Mg2CdZnO4 (space group P-4m2) (at 6 GPa) was studied in vdW-DF3-opt2, where its volume equals 12 Å³/atom.
Within r²SCAN, Au₄Cu₃ (space group I4/mmm) is found to have a volume of 15 Å³/atom.
Within r2SCAN+SOC, HgZn₄S₅ (space group I-4) (+0.8% biaxial strain in the (001) plane) is found to have a volume of 21 Å³/atom.
TiVPd₈ (space group P4/m) was studied in HSEsol, where its volume equals 14 Å³/atom.
Within SevenNet-0 (machine-learned potential), InNbO₄ (space group F-43m) is found to have a volume of 31 Å³/atom. In the lab, InNbO4 (P2/c) shows a volume of 11.96 Å³/atom (diffraction).
NbTaAl2 (space group Cmmm) was studied in SevenNet-0 (machine-learned potential), where its volume equals 17 Å³/atom.
Within r2SCAN+rVV10, LaTiAu2Zn (space group I-4m2) is found to have a volume of 21 Å³/atom.
TaRh₂In (space group Fm-3m) was studied in HSE, where its volume equals 16 Å³/atom.
rock-salt CdS (space group Fm-3m) was studied in SevenNet-0 (machine-learned potential), where its volume equals 21 Å³/atom. In experiments on CdS (F-43m), the volume is 24.81 Å³/atom (diffraction).
KLiAl2Si2 (space group P4mm) was studied in mBEEF, where its volume equals 23 Å³/atom.
YNi₂Ga (space group P6₃/mmc) was studied in GGA-PBEsol, where its volume equals 16 Å³/atom.
YScO₃ (space group Pnma) was studied in SCAN+rVV10, where its volume equals 12 Å³/atom.